Crystal; Space group; Case; Method; Remark; Result; experimental value
MnSnO3 (manganese metastannate); R-3; using the MnGeO3 cell parameters; PBEsol; -; largest spin moment on one atom 4.197 μB; -
ordered HgTe0.25Se0.75; P-43m; (001)-plane biaxial strain: +1%; Stillinger-Weber (force field); -; "energy relative to the unstrained cell 1.044 meV/atom; mean in-plane stress, positive in tension 0.562 GPa"; -
Al3P2As; P3m1; (10-10) in-plane biaxial strain of +2.25%, no out-of-plane cell relaxation; GW (G₀W₀@LDA); -; calculated smallest direct gap 2.531 eV; -
IrMoO5; Pmma; shear strain of +2.4% between the [001] and [010] directions; r2SCAN; -; "density of states within about 0.4 eV of the Fermi level 0.345 states/eV per atom; energy relative to the unstrained cell 1.314 meV/atom; shear stress 1.572 GPa"; -
Na2YAuCl6; Fm-3m; -; PET-MAD-S 1.6 (machine-learned potential); -; volume 29.8 Å³ per atom; -
ScSbSeTe2; -; sheet; HSE06; -; calculated smallest direct gap 1.734 eV; -
CsKMnF5; C2/m; -; PBE+U; -; largest spin moment on one atom 3.840 μB; -
W3MoS6Se2; Imm2; -; LDA; -; hole mass (harmonic mean over directions) 0.715 m_e; -
ordered Hf0.75Ti0.25W2; R3m; +0.8% [0001] uniaxial strain; PBE; -; volume 18.2 Å³ per atom; -
NbRuNiSi2; I-4m2; -; PET-OMat-S (machine-learned potential); -; bulk modulus 189 GPa; -
HgTe (mercury telluride); P3221; (0001)-plane biaxial strain: +2.25%; PBE; -; volume 34.2 Å³ per atom; unstrained HgTe (F-43m): volume 33.70 Å³/atom (diffraction)
ordered In0.5Al0.5Sb; R3m; at a pressure of 0.5 GPa; MACE-MPA-0 (machine-learned potential); without LO-TO splitting; highest zone-center phonon 294 cm⁻¹; -